- BiFeAl2O6 (R3, rhombohedral): hybrid DFT (HSE06) (remark: not the ground state) calculated widest gap in the density of states around E_F 2.722 eV, calculated occupied-unoccupied gap 2.722 eV, maximum local spin moment 4.162 μ_B
- Ba2ZrPdO6 (Fm-3m, cubic): DFT (r2SCAN) calculated widest gap in the density of states around E_F 1.462 eV, calculated occupied-unoccupied gap 1.462 eV
- NiHgF6 (R-3, rhombohedral), neutral Li interstitial defect (Li(i)), 32-atom host supercell: r²SCAN-L calculated widest gap in the density of states around E_F 1.159 eV, calculated occupied-unoccupied gap 0.021 eV
- Cd2Zn2S3Te (Pm), Al substituting for Zn (next to 3 S and 1 Te), 1 in 8: hybrid DFT (HSE06) calculated widest gap in the density of states around E_F 1.488 eV, calculated occupied-unoccupied gap 0.000 eV
- delafossite YCuO2 (R-3m), Ba substituting for Y, 1 in 7: DD-RSH-CAM (remark: doubtful) calculated widest gap in the density of states around E_F 1.591 eV; vs observed: undoped YCuO2 (phase not stated): optical gap = 3.5 eV
- orthorhombic YInO3, Hg dopant on an In site (Hg(In)), 1 out of 8: HSE03 calculated widest gap in the density of states around E_F 1.962 eV, calculated occupied-unoccupied gap 1.156 eV, net spin magnetization integrated over the cell 1 μ_B, maximum local spin moment 0.270 μ_B; vs observed: undoped YInO3 (P63cm): band gap = 3.8 eV (powder, diffuse reflectance edge)
- Sr2MnSi2O7 (P-421m), neutral Sr-on-Mn antisite, 48-atom cell: hybrid DFT (HSE06) calculated widest gap in the density of states around E_F 3.903 eV, calculated occupied-unoccupied gap 3.903 eV, net spin magnetization integrated over the cell 15 μ_B, maximum local spin moment 4.242 μ_B
- CdHg3Zn2S6 (Cm): HSEsol calculated widest gap in the density of states around E_F 1.252 eV, calculated occupied-unoccupied gap 1.252 eV
- β-InSe (P63/mmc): CAM-B3LYP calculated widest gap in the density of states around E_F 3.416 eV, calculated occupied-unoccupied gap 3.416 eV; vs observed: band gap = 1.34 eV (as the energy of the lowest free exciton, at 17 K, by optical absorption, on a single crystal)
- Fr2AgBiCl6 (Fm-3m, cubic), Zn dopant on a Bi site (Zn(Bi)), 1 out of 4: mTASK calculated widest gap in the density of states around E_F 2.844 eV, calculated occupied-unoccupied gap 0.000 eV
- CsNa2CuO2 (I4/mmm, tetragonal), neutral Cu vacancy (V(Cu)), 30-atom host supercell: hybrid DFT (HSE06) calculated widest gap in the density of states around E_F 2.922 eV, calculated occupied-unoccupied gap 0.126 eV, net spin magnetization integrated over the cell 1 μ_B, maximum local spin moment 0.451 μ_B
- Ca2SnTe3 (C2/m, monoclinic), Ag dopant on a Sn site (Ag(Sn)), 1 out of 5: DFT (PBEsol) calculated widest gap in the density of states around E_F 1.305 eV, calculated occupied-unoccupied gap 0.000 eV
- Hf2Ti2S5Se3 (P3m1, trigonal), vanadium dopant on a Hf site (site 1 of 2), 1 out of 8: LC-ωPBE calculated widest gap in the density of states around E_F 4.633 eV, calculated occupied-unoccupied gap 4.633 eV, net spin magnetization integrated over the cell 1 μ_B, maximum local spin moment 1.069 μ_B
- AlSBr (C2/m, monoclinic), Ge dopant on an Al site (Ge(Al)), 1 out of 12: HSE06+D3(BJ) (remark: doubtful) calculated widest gap in the density of states around E_F 1.488 eV
- ScTlIn2Cl6 (R3, rhombohedral), Mg dopant on a Tl site (Mg(Tl)), 1 out of 4: DD-r²SCANH (remark: doubtful) calculated widest gap in the density of states around E_F 2.605 eV
- BaLaAgS3 (Cmcm, orthorhombic), Bi dopant on a S site (Bi(S)) (5-fold site), 1 out of 18: hybrid DFT (HSE06) (remark: doubtful) calculated widest gap in the density of states around E_F 0.887 eV, calculated occupied-unoccupied gap 0.000 eV